Simulation summary

- monoclinic Ba3PbS4O12 (Pm, no. 6): SevenNet-l3i5 (machine-learned potential) cell volume per atom 16.8 A^3/atom
- orthorhombic LaNdZr2O7 (Imma, no. 74): MACE-MPA-0 (machine-learned potential) cell volume per atom 14.5 A^3/atom
- rhombohedral MgCdZn4O6 (R3, no. 146): DFT-PBE cell volume per atom 13.0 A^3/atom
- GaAlNAs (P3m1): DFT-r2SCAN cell volume per atom 16.5 A^3/atom
- rock-salt barium monosulfide (Fm-3m, no. 225): PBEsol+D3(BJ) cell volume per atom 30.6 A^3/atom [experimental value: volume = 32.58 Å³/atom (diffraction)]
- α-zirconium (P6_3/mmc, no. 194): PET-MAD-S 1.6 (machine-learned potential) cell volume per atom 23.6 A^3/atom [experimental value: volume = 23.28 Å³/atom (diffraction)]
- monoclinic MoGeSi (P2_1/m, no. 11): DFT-PBE cell volume per atom 15.1 A^3/atom
- rhombohedral MgGeSn2O6 (R3, no. 146): DFT-r2SCAN cell volume per atom 12.3 A^3/atom
- orthorhombic ZrTiSi4 (F222, no. 22): SevenNet-l3i5 (machine-learned potential) cell volume per atom 15.3 A^3/atom
- chalcopyrite CuGaS2 (I-42d): DFT-PBE cell volume per atom 19.2 A^3/atom [experimental value: volume = 18.72 Å³/atom (diffraction)]
- orthorhombic Hf3Nb5C7N (Amm2, no. 38): DFT-PBE cell volume per atom 11.6 A^3/atom
- monoclinic Bi4Te3SSe2 (Pm, no. 6): MACE-MPA-0+D3(BJ) (machine-learned potential) cell volume per atom 30.9 A^3/atom
- GeSiO4 (Pmn21): DFT-PBEsol cell volume per atom 8.6 A^3/atom
- C54 TiGe2 (Fddd): PET-OMAD-S (machine-learned potential) cell volume per atom 15.5 A^3/atom [experimental value: volume = 15.97 Å³/atom (diffraction)]
- orthorhombic Ti3Nb2N5 (Immm, no. 71): PET-OMat-S (machine-learned potential) cell volume per atom 10.2 A^3/atom
- triclinic MoCrB8 (P-1, no. 2): DFT-PBEsol cell volume per atom 7.9 A^3/atom
- Al4AsP3 (P-43m): RPBE cell volume per atom 21.9 A^3/atom
- tetragonal NaLiPtH4 (I-4m2, no. 119): SevenNet-0 (machine-learned potential) (remark: doubtful: it relaxed to a cell whose proportions differ from the given one's by over 8%) cell volume per atom 12.1 A^3/atom
- B2 thorium monophosphide: r²SCAN+D4 cell volume per atom 22.3 A^3/atom [experimental value: ThP (Fm-3m): volume = 24.62 Å³/atom (diffraction)]
- monoclinic Hg4Zn2S3Te3 (Pm, no. 6): Stillinger-Weber (force field) cell volume per atom 27.1 A^3/atom
- cubic RbBiO3 (Pm-3m, no. 221): MACE-MPA-0 (machine-learned potential) cell volume per atom 16.6 A^3/atom
- α-quartz germanium(IV) oxide (P3_221, no. 154): MACE-MPA-0 (machine-learned potential) cell volume per atom 14.4 A^3/atom [experimental value: volume = 13.54 Å³/atom (298 K, diffraction)]
- rhombohedral NaGdSSe (R3m, no. 160): SevenNet-0 (machine-learned potential) cell volume per atom 25.1 A^3/atom
- W2As2IBr (Pm): r²SCAN+D3(BJ) cell volume per atom 22.3 A^3/atom